{"compound": "TaNbMoP3", "space_group": "Amm2", "system": "+1% uniaxial strain along [100]", "method": "DFT (PBEsol)", "volume [A^3/atom]": 15}
{"compound": "Hf3ZrN2", "space_group": "Amm2", "system": "-3% biaxial strain in the (001) plane", "method": "PET-OMAD-S (machine-learned potential)", "volume [A^3/atom]": 15}
{"compound": "Ga2AlP3", "space_group": "Imm2", "method": "DFT-LDA", "volume [A^3/atom]": 20}
{"compound": "Sn4Ge3Si5", "space_group": "Cm", "system": "at 4 GPa", "method": "PET-MAD-S 1.6 (machine-learned potential)", "volume [A^3/atom]": 25}
{"compound": "In3GaP4", "space_group": "I-43m", "method": "DFT (PBE)", "volume [A^3/atom]": 21}
{"compound": "CoAgCu4", "space_group": "Cm", "method": "PET-OMat-S (machine-learned potential)", "volume [A^3/atom]": 13}
{"compound": "LaBiFe2O6", "space_group": "R32", "system": "at 7.5 GPa", "method": "DFT (PBEsol)", "volume [A^3/atom]": 11}
{"compound": "AgInBi2", "space_group": "Immm", "method": "DFT (PBE)", "volume [A^3/atom]": 29}
{"compound": "Al2PAs", "space_group": "R3m", "system": "at 2 GPa", "method": "DFT (PBE)", "volume [A^3/atom]": 22}
{"compound": "K3Re2OBr10", "space_group": "I4/mmm", "method": "DFT (PBEsol)", "volume [A^3/atom]": 30}
{"compound": "Sc2GaN3", "space_group": "C2/m", "method": "PET-OMAD-S+D3(BJ) (machine-learned potential)", "volume [A^3/atom]": 10}
{"compound": "Ta3N5", "space_group": "Imm2", "system": "-3% biaxial strain in the (001) plane", "method": "DFT (PBEsol)", "volume [A^3/atom]": 11, "measured": "unstrained Ta3N5 (Cmcm): volume 12.82 Å³/atom (diffraction)"}
{"compound": "cubic CsPbCl3", "space_group": "Pm-3m", "system": "+1.6% biaxial strain in the (111) plane", "method": "DFT (PBEsol)", "volume [A^3/atom]": 36, "measured": "unstrained CsPbCl3 (Pm-3m): volume 35.22 Å³/atom (diffraction)"}
{"compound": "Ge3SiO8", "space_group": "P2/m", "system": "-1.6% uniaxial strain along [001]", "method": "rigid-ion Morse (force field)", "volume [A^3/atom]": 9}
{"compound": "TiCr2Ge6", "space_group": "C222", "system": "-3% biaxial strain in the (001) plane", "method": "BLYP", "volume [A^3/atom]": 16}
{"compound": "NaLaSn2O6", "space_group": "Fm-3m", "method": "DFT-LDA", "volume [A^3/atom]": 13}
{"compound": "La2GaAlSe6", "space_group": "C2/m", "method": "DFT-LDA", "volume [A^3/atom]": 23}
{"compound": "Zr3Si3P8", "space_group": "P-6", "system": "at 5 GPa", "method": "r2SCAN meta-GGA", "volume [A^3/atom]": 19}
{"compound": "SrCu2As2", "space_group": "P-3m1", "method": "DFT (PBEsol)", "volume [A^3/atom]": 20}
{"compound": "GaS", "space_group": "P-6m2", "method": "CHGNet 0.3.0+D3(BJ) (machine-learned potential)", "volume [A^3/atom]": 21, "measured": "GaS (P63/mmc): volume 21.57 Å³/atom (diffraction)"}
{"compound": "Ga6AlP7", "space_group": "R3m", "system": "+2% uniaxial strain along [11-20]", "method": "GFN1-xTB (tight binding)", "volume [A^3/atom]": 23}
{"compound": "wurtzite CdS", "system": "+1.2% uniaxial strain along [0001]", "method": "PBE+D3", "volume [A^3/atom]": 25, "measured": "unstrained CdS (P63mc): volume 25.12 Å³/atom (diffraction)"}
{"compound": "TaMoIn6", "space_group": "P4/mmm", "method": "SevenNet-l3i5 (machine-learned potential)", "volume [A^3/atom]": 21}
{"compound": "Mn2Al2PbSi", "space_group": "P4mm", "system": "spins ferromagnetic", "method": "DFT-LDA", "volume [A^3/atom]": 15}
{"compound": "ZrMoN2", "space_group": "P-6m2", "method": "r2SCAN meta-GGA", "volume [A^3/atom]": 13}
{"compound": "Y6ScInN8", "space_group": "R-3m", "method": "DFT (PBE)", "volume [A^3/atom]": 14}
{"compound": "MoVSSe3", "space_group": "P3m1", "system": "+1% biaxial strain in the (0001) plane", "method": "PBE+D3(BJ)", "volume [A^3/atom]": 19}
{"compound": "gamma-TiCu", "method": "r2SCAN meta-GGA", "volume [A^3/atom]": 14, "measured": "volume 14.22 Å³/atom (diffraction)"}
{"compound": "ZrSiO4", "space_group": "Cmmm", "system": "at 12 GPa", "method": "MACE-MPA-0 (machine-learned potential)", "volume [A^3/atom]": 10, "measured": "ZrSiO4 (I41/amd) at ambient pressure: volume 10.94 Å³/atom (diffraction)"}
{"compound": "Cr2CN", "space_group": "P-6m2", "system": "+1.2% biaxial strain in the (10-10) plane", "method": "DFT (PBEsol)", "volume [A^3/atom]": 8}
{"compound": "NbN", "space_group": "P63mc", "method": "DFT (PBEsol)", "volume [A^3/atom]": 13, "measured": "NbN (Fm-3m): volume 10.52 Å³/atom (diffraction)"}
{"compound": "GaAlP2", "space_group": "P-4m2", "system": "+1% biaxial strain in the (001) plane", "method": "r2SCAN meta-GGA", "volume [A^3/atom]": 21}